{"compound": "C1 Ge1 O2 Pt2(010) slab", "space_group": "#7", "system": "10.8 Å film", "method": "HSE06@PBE", "EA [eV]": 5.62}
{"compound": "Ba3 Li1 N1", "space_group": "#194", "method": "r²SCAN", "DOS within ~0.4 eV of E_F [states/eV per atom]": 0.734}
{"compound": "Co1 Ni2 S4", "space_group": "#141", "system": "V_S⁰ center, 28-atom cell", "method": "r²SCAN", "remark": "doubtful: the average over energy may be far from the value at the Fermi level itself, and can even change the other way", "DOS within ~0.4 eV of E_F [states/eV per atom]": 0.501}
{"compound": "Mo2C", "space_group": "Pbcn", "system": "(001) surface, 7.8 Å film", "method": "PET-MAD-S 1.6 (machine-learned potential)", "E_surf [J/m2]": 3.21}
{"compound": "filled skutterudite LaOs4P12", "space_group": "Im-3", "system": "Sb substituting for P, 1 in 24", "method": "PBEsol", "remark": "doubtful", "DOS within ~0.4 eV of E_F [states/eV per atom]": 0.226}
{"compound": "La1 O6 Ta1 Ti1", "space_group": "#149", "method": "PBE", "volume [Å³ per atom]": 13.8}
{"compound": "NbVN2", "space_group": "P-6m2", "system": "Zr substituting for Nb, 11.1% Zr", "method": "PBE", "remark": "doubtful", "DOS within ~0.4 eV of E_F [states/eV per atom]": 0.239}
{"compound": "molysite (FeCl3)", "method": "LDA", "remark": "not the ground state", "maximum local spin moment [μB]": 3.796, "experiment": "ordered moment 4.3 μB (for Fe, at 4.2 K, by neutron diffraction)"}
{"compound": "ordered Sn0.5Ge0.5S", "space_group": "#11", "system": "atomically thin sheet, 1 layer", "method": "LDA", "electron effective mass [m₀]": 0.24}
{"compound": "ordered Ge0.5Si2.5N4", "space_group": "#82", "system": "Ge_Si⁰ center (site 1 of 2), 28-atom cell", "method": "HSE06@PBE", "computed largest energy gap near the Fermi level [eV]": 5.054, "computed HOMO-LUMO energy gap ΔE_HL [eV]": 5.054}
{"compound": "Cu1 In2 P1 S2(100) slab", "space_group": "#119", "system": "4.0 Å film", "method": "PBE", "ionisation energy [eV]": 5.00}
{"compound": "Ge1 S1 Sn2 Te2", "space_group": "#156", "system": "V_Sn⁰ center (3-fold site), 24-atom cell, from the pure elements", "method": "revPBE", "remark": "doubtful: it includes the strain energy of another functional's geometry", "E_form [eV]": 0.69}